BaCdOSe (Cmcm, No. 63) / HSE06 / calculated smallest direct gap: 2.18 eV / calculated band gap in the presence of spin-orbit coupling: 2.15 eV
Ge(TeO3)2 (P21/c) / HSE06 / calculated electronic band gap: 5.38 eV
Y3ZnN (Pnma) / r2SCAN / net magnetic moment μ: 0.00 μB/atom
WSeS (P-3m1, No. 164) / HSE06 / calculated smallest direct gap: 2.15 eV; vs measured: WSeS (alloy, P63/mmc): optical gap = 1.77 eV (1 layer, micro-photoluminescence peak)
YAlSi (Cmcm, No. 63) / r2SCAN / cell volume per atom: 19.6 A^3/atom; vs measured: volume = 19.57 Å³/atom (diffraction)
GaAsO$_{4}$·H$_{2}$O (P-1, No. 2) / r2SCAN / net magnetic moment μ: 0.00 μB/atom
La$_{2}$Co$_{3}$RuGe$_{4}$ (P-4m2, No. 115) / r2SCAN / formation energy: -0.57 eV per atom
KYBeF6 (P21/m) / G0W0@r2SCAN (with r2SCAN's spin-orbit coupling added) / smallest direct bandgap in single-shot GW (G₀W₀) with spin–orbit effects: 12.44 eV / calculated energy of the minimum direct gap above E$_{g}$ in G₀W₀ with SO coupling: 0.06 eV
Li$_{3}$NiO$_{3}$ (Pnnm, No. 58) / r2SCAN+U / bulk modulus B: 84 GPa
CaCd$_{2}$Sb$_{2}$ (P-3m1, No. 164) / r2SCAN+rVV10 / bulk modulus B: 47 GPa
FeRh$_{4}$Ga$_{5}$ (P4/mmm, No. 123) / r2SCAN / maximum local magnetic moment: 2.43 Bohr magnetons / magnetisation μ$_{0M}$: 0.00 T / magnitude of the spin polarization at the Fermi level: 0.00 % / ferromagnetic stabilization energy relative to the lowest competing magnetic order: -78 meV per magnetic atom
Cd$_{4}$MnS$_{5}$ (R3m, No. 160) / HSE06 / calculated electronic band gap: 2.29 eV
Ag$_{2}$F$_{5}$ (P-1, No. 2) / r2SCAN / cell volume per atom: 13.9 A^3/atom; vs measured: volume = 13.96 Å³/atom (diffraction)
AcAgBi$_{2}$ (P4/nmm, No. 129) / r2SCAN+rVV10 / formation energy: -0.68 eV per atom
Hf3Co8Ga (R3m) / r2SCAN / bulk modulus B: 179 GPa
(114)-oriented Mn$_{5}$SiB$_{2}$ surface (I4/mcm, No. 140) / r2SCAN / specific surface energy: 2.38 J m⁻²